orthorhombic NiGe (Pnma) was studied in r²SCAN, where its shear modulus of elasticity equals 71 GPa and its Young's modulus of elasticity equals 184 GPa. BeF2 (beryllium fluoride) (I4_132, #214) was studied in HSE, where its calculated VBM–CBM gap equals 9.94 eV. YCu2O4 (C2/c, #15) was studied in r²SCAN, where its largest atomic magnetic moment equals 0.57 Bohr magnetons, its magnetization equals 0.00 T and its energy change from FM to the most stable non-FM ordering equals -4 meV per magnetic atom. Within r²SCAN, La2CuO4 (lanthanum cuprate) (P4/nmm, #129) is found to have a net spin moment of 0.00 μB/atom. Within r²SCAN, WNiB (Cmcm, #63) is found to have a net spin moment of 0.00 μB/atom. Within r2SCAN+U+rVV10, Zn3MnO4 (P3m1, #156) is found to have a ρ of 5.43 g/cm3 and an energy above the convex hull of competing phases of 16 meV atom⁻¹. Na3W2O7 (I4/mmm, #139) was studied in r2SCAN+U, where its formation energy equals -2.15 eV/atom. Within GGA-PBE, Dy2CI2 (P-3m1) is found to have a volume of 29.8 A^3/atom. CsCoFeO4 (P6_3, #173) (transition: Curie) was studied in LDA force theorem, Monte Carlo, where its magnetic ordering temperature TC (force theorem) equals 1826 K. Within GGA-PBE, BaOs2As2 (I4/mmm, #139) is found to have a formation energy of -0.36 eV/atom. Within GGA-PBEsol, ZnBe2N2 (P6_3mc, #186) is found to have a formation energy of -0.71 eV/atom. Within r²SCAN, CsICl2 (R-3m) is found to have a formation energy of -1.32 eV/atom. Experiment gives it a formation enthalpy of -511 kJ/mol (powder, reaction calorimetry with aqueous silver nitrate).